DFT results

Within PET-OMAD-S (machine-learned potential), monoclinic ScBS3 in C2/m is found to have a wavenumber of the lowest-lying optical phonon at the Brillouin zone centre (negative if imaginary) of 126.0 cm⁻¹.
tetragonal CaAg2SnSe4 in I-4 was studied in RS-DDH, where its calculated VBM–CBM gap equals 1.63 eV.
cubic Li3Sb in Fm-3m was studied in r2SCAN meta-GGA, where its volume per atom equals 17.4 Å³/atom. Measurements on it find a volume of 17.75 Å³/atom (diffraction).
KNbO3 in P4mm (+2% uniaxial strain along [001], other dimensions held) was studied in HLE16, where its calculated VBM–CBM gap equals 1.61 eV.
tetragonal In2ZnGeN4 in I-4 was studied in DFT (PBEsol), where its calculated VBM–CBM gap equals 0.33 eV.
Within r2SCAN meta-GGA, hexagonal PtAg in P-6m2 is found to have a volume per atom of 16.1 Å³/atom.
Within r2SCAN meta-GGA, Sr2ZnO2I2 in C2/m is found to have a wavenumber of the lowest-lying optical phonon at the Brillouin zone centre (negative if imaginary) of 52.41 cm⁻¹, a mean electronic dielectric constant ε∞ of 3.953 and a direction-averaged n(0) of 1.988.
orthorhombic NbRhPtZn in F222 was studied in r2SCAN+D3(BJ)-ATM, where its density of states within about 0.4 eV of the Fermi energy equals 0.431 states/eV per atom.
Si3Ge2Sn in P3m1 was studied in GFN1-xTB (tight binding), where its elastic stiffness c44 equals 27.88 GPa, its Poisson's ratio νH in the Hill approximation equals 0.302, its HV (empirical estimate) equals 4.987 GPa, its longitudinal sound speed in the polycrystalline material equals 5.397 km/s, its polycrystalline transverse sound velocity equals 2.874 km/s and its θD from elastic constants equals 330.9 K.
monoclinic In5Al3Sb8 in Cm was studied in DFT (PBEsol) (remark: doubtful: the gap is so narrow that the bands may be inverted), where its hole effective mass (harmonic mean over directions) equals 0.052 mₑ.
orthorhombic Hg2CdTe3 in Imm2 was studied in DFT (PBEsol), where its wavenumber of the lowest-lying optical phonon at the Brillouin zone centre (negative if imaginary) equals 22.85 cm⁻¹, its lattice thermal conductivity at 300 K, averaged over x, y and z equals 1.569 W/(m·K) and its direction-averaged lattice contribution to the thermal conductivity at 300 K with every element isotopically pure equals 1.575 W/(m·K).
Within GFN1-xTB (tight binding), orthorhombic B4P3N in Imm2 is found to have a volume per atom of 14.1 Å³/atom.